Simulation summary

Task: estimate the r2SCAN+rVV10 result for monoclinic C<sub>3</sub>H<sub>8</sub>NaO<sub>6</sub>P in P2<sub>1</sub>/c.
Answer: calculated direct gap E<sub>g</sub>^dir 4.81 eV

Task: estimate the r2SCAN+rVV10 result for K2Tl3Br5 in C2/m.
Answer: calculated direct gap E<sub>g</sub>^dir 2.81 eV and calculated band gap including spin-orbit coupling 2.49 eV

Task: estimate the r2SCAN result for monoclinic PaAgLi<sub>2</sub>S<sub>4</sub> in P2/m.
Answer: calculated direct gap E<sub>g</sub>^dir 0.59 eV and calculated band gap including spin-orbit coupling 0.42 eV

Task: estimate the HSE06 result for monoclinic sodium antimony disulfide in C2/c.
Answer: calculated direct gap E<sub>g</sub>^dir 1.59 eV, calculated band gap including spin-orbit coupling 1.51 eV and calculated min. direct gap (incl. SOC) 1.51 eV
Measurements on it find an optical gap of 1.73 eV (at room temperature, by diffuse reflectance, on a powder). Measurements on NaSbS2 (alloy, Fm-3m) find a smallest direct gap of 2.0 eV (film, optical absorption).

Q: What does HSE06 give for trigonal Pb<sub>2</sub>SrCs<sub>3</sub>F<sub>9</sub> in P-3m1?
A: The calculated direct gap E<sub>g</sub>^dir is 5.35 eV, the calculated band gap including spin-orbit coupling is 4.34 eV and the calculated min. direct gap (incl. SOC) is 4.40 eV.

Q: What does HSE06 give for monoclinic C<sub>7</sub>H<sub>4</sub>BClF<sub>3</sub>KO in P2<sub>1</sub>/c?
A: The calculated direct gap E<sub>g</sub>^dir is 4.21 eV and the calculated band gap including spin-orbit coupling is 4.21 eV.

Task: estimate the r2SCAN+U result for Mn2SiO5 in Pnnm.
Answer: calculated direct gap E<sub>g</sub>^dir 1.39 eV

Q: What does HSE06 give for tetragonal SnMgK<sub>2</sub>S<sub>4</sub> in I-4?
A: The calculated direct gap E<sub>g</sub>^dir is 3.58 eV, the calculated band gap including spin-orbit coupling is 3.57 eV and the calculated min. direct gap (incl. SOC) is 3.57 eV.

Task: estimate the HSE06 result for tetragonal VNbCrO<sub>6</sub> in P4<sub>2</sub>nm.
Answer: calculated direct gap E<sub>g</sub>^dir 2.38 eV

Task: estimate the HSE06 result for tetragonal Ra<sub>2</sub>AtBrF<sub>2</sub> in P4mm.
Answer: calculated direct gap E<sub>g</sub>^dir 4.78 eV, calculated band gap including spin-orbit coupling 3.87 eV and calculated min. direct gap (incl. SOC) 3.87 eV

Task: estimate the HSE06 result for PdTcF6 in R-3.
Answer: calculated direct gap E<sub>g</sub>^dir 3.38 eV

Task: estimate the HSE06 result for tetragonal RhMnO<sub>4</sub> in I4<sub>1</sub>md.
Answer: calculated direct gap E<sub>g</sub>^dir 0.91 eV